Simulation summary

MgSn₄Se₅ in R3̄m / hybrid DFT (HSE06) / calculated bandgap energy: 0.0 eV
Cs2Al2P2S in C2/m, +2% biaxial strain in the (001) plane / SCAN / calculated bandgap energy: 2.2 eV
CrRh4 in I4/m, +1% uniaxial strain along [100], other dimensions held / DFT-PBEsol / calculated bandgap energy: 0.0 eV
BeZn₃Se₂Te₂ in Pmm2 / HISS+SOC / calculated bandgap energy: 2.5 eV
Ti3Pt in Pm-3n, +2% biaxial strain in the (111) plane, other dimensions held / HSEsol+SOC / calculated bandgap energy: 0.0 eV [lab value: unstrained Ti3Pt (Pm-3n): band gap 0 eV (a metal, no gap)]
ScTi2PdN in I4/mcm / hybrid DFT (HSE06) / calculated bandgap energy: 0.0 eV
RbLiGa₂S₄ in I4̄, under biaxial strain of +2% in the (100) plane / hybrid DFT (HSE06) / calculated bandgap energy: 3.4 eV
NbVF₆ in I4/mmm / DFT-PBEsol / calculated bandgap energy: 0.0 eV
RbSnP in R3m, lattice parameters set to KSnP values / DFT (r2SCAN) / calculated bandgap energy: 1.1 eV
Sr₂MgSe₃ in P3̄m1 / hybrid DFT (HSE06) / calculated bandgap energy: 3.1 eV
In₂B₃P₅ in Imm2 / hybrid DFT (HSE06) / calculated bandgap energy: 0.0 eV
KDyTe₂ in R3̄m / hybrid DFT (HSE06) (remark: doubtful: the run may have ended in a false, metastable or unconverged electronic or spin state) / calculated bandgap energy: 0.0 eV
TlSnGaF₆ in P3 / WC / calculated bandgap energy: 4.0 eV
fcc Ca in Fm-3m, -1.5% uniaxial strain along [111] / HSEsol / calculated bandgap energy: 0.0 eV [lab value: unstrained Ca (Fm-3m): band gap 0 eV (a metal, no gap)]
Mo3AsP2 in P-6m2, on the lattice of Ta3AsP2 / mBEEF / calculated bandgap energy: 0.0 eV
Sb₄Se₃ in Pnma, at 1.5 GPa / optB88-vdW / calculated bandgap energy: 0.8 eV
Ga₄PAs₂Sb in I4̄ / hybrid DFT (HSE06) / calculated bandgap energy: 1.2 eV
IrPSe in Pmn2₁, lattice parameters set to IrPTe values / HSEsol / calculated bandgap energy: 1.1 eV
AgHg₂GaS₄ in I4̄2m / GW (G0W0 from HSE06) / calculated bandgap energy: 1.2 eV
NiGe in Pmmn / DFT-PBEsol / calculated bandgap energy: 0.0 eV
CaGeO₃ in R3̄ / DFT (LDA) / calculated bandgap energy: 3.9 eV
Cd2Hg3STe4 in Cm, -0.8% uniaxial strain along [010] / hybrid DFT (HSE06) / calculated bandgap energy: 0.3 eV
Ga₅P₄Sb in Imm2 / LMBJ / calculated bandgap energy: 1.3 eV
SnPtS₄ in P3m1, superlattice period 1 + 1 / r²SCAN+D3(BJ) / calculated bandgap energy: 1.2 eV